Computed values

Within DFT-r2SCAN, Zn2NiCa5 (Fmmm) is found to have an atomic volume of 27.9 Å³ per atom.

FeCoSr2O6 (I4/mmm) was studied in DFT-r2SCAN, where its maximum local moment m_max equals 2.75 μ_B, its saturation magnetization equals 0.72 T and its absolute value of the spin polarization at EF equals 4 %. As measured, SrFe0.5Co0.5O3 (alloy, Pm-3m) has a saturation moment per atom of 0.6 μB.

WCa2SrO6 (Pc) was studied in DFT-r2SCAN, where its mass per unit volume equals 5.56 g/cc, its energy above the lowest-energy combination of other phases equals 11 meV per atom and its atomisation energy per atom equals 6.15 eV per atom.

Within DFT-PBE, VOs2Si (Fm-3m) is found to have a total magnetic moment per atom of 0.00 Bohr magnetons per atom.

MoK2S3 (P321) was studied in DFT-r2SCAN, where its total magnetic moment per atom equals 0.00 Bohr magnetons per atom.

NiRe2O8 (C2/m) was studied in r²SCAN+rVV10, where its formation enthalpy equals -1.67 eV per atom.

WLi2S4 (I-42m) was studied in DFT-r2SCAN, where its total magnetic moment per atom equals 0.00 Bohr magnetons per atom.

cubic GeTe (Fm-3m) was studied in DFT-r2SCAN, where its atomic volume equals 26.7 Å³ per atom. Experiment gives it a volume of 27.16 Å³/atom (diffraction).

BiSrLi (P6_3/mmc) was studied in DFT-PBE, where its mass per unit volume equals 5.62 g/cc, its energy above the lowest-energy combination of other phases equals 12 meV per atom and its atomisation energy per atom equals 2.75 eV per atom.

Within DFT-r2SCAN, BiMgNa (P4/nmm) is found to have a formation enthalpy of -0.54 eV per atom.

Mg4Ca2As3P (P3m1) was studied in r²SCAN+rVV10, where its atomic volume equals 22.6 Å³ per atom.

T′-PdLa2O4 (I4/mmm) was studied in DFT-HSE06, where its calculated direct band gap equals 1.35 eV.

Within DFT-HSE06, CsCu2Cl3 (Cmcm) is found to have a calculated direct band gap of 3.70 eV. In experiments on CsCu2Cl3 (Cmcm), the optical gap is 4.33 eV (film, 90 K, optical absorption).

CdS (Cmcm) was studied in DFT-PBE, where its mass per unit volume equals 4.68 g/cc, its energy above the lowest-energy combination of other phases equals 228 meV per atom and its atomisation energy per atom equals 2.33 eV per atom. Experimentally, CdS (P63mc) has a cohesive energy of 131.6 kcal/mol, or 2.853 eV per atom. Experimentally, CdS (greenockite, P63mc) has a density of 4.9 g/cm³ (298 K).

Within DFT-PBE, VCrY2O6 (P2_1/c) is found to have a total magnetic moment per atom of 0.00 Bohr magnetons per atom.

CsSnAs (Pnma) was studied in r²SCAN+rVV10, where its total magnetic moment per atom equals 0.00 Bohr magnetons per atom.

Mn3CrLi5As4 (Cm) was studied in DFT-r2SCAN, where its formation enthalpy equals -0.64 eV per atom.

RhRb2F6 (P-3m1) was studied in DFT-r2SCAN, where its ΔE for F2 release equals 4.32 eV per molecule and its first-step weight loss due to F2 release equals 4.9 %.

Within r²SCAN+U+rVV10, layered double perovskite MnBi2Cs4Cl12 (remark: the magnetic order is undecided) is found to have a total magnetic moment per atom of 0.00 Bohr magnetons per atom.

CoRb2O3 (Cmcm) was studied in DFT-r2SCAN, where its total magnetic moment per atom equals 0.00 Bohr magnetons per atom.

MnAs (Fm-3m) was studied in DFT-r2SCAN, where its formation enthalpy equals -0.40 eV per atom. Experimentally, MnAs (P63/mmc) has a formation enthalpy of -13.7 kcal/mol (298 K).

KB3P4 (P-42_1m) was studied in r²SCAN+rVV10, where its mass per unit volume equals 2.61 g/cc, its energy above the lowest-energy combination of other phases equals 141 meV per atom and its atomisation energy per atom equals 4.62 eV per atom.

Within DFT-PBE, CoCrB2 (I-4m2) is found to have a B0 of 302 GPa.

Heusler SnHfRu2 was studied in DFT-PBE, where its atomic volume equals 16.8 Å³ per atom.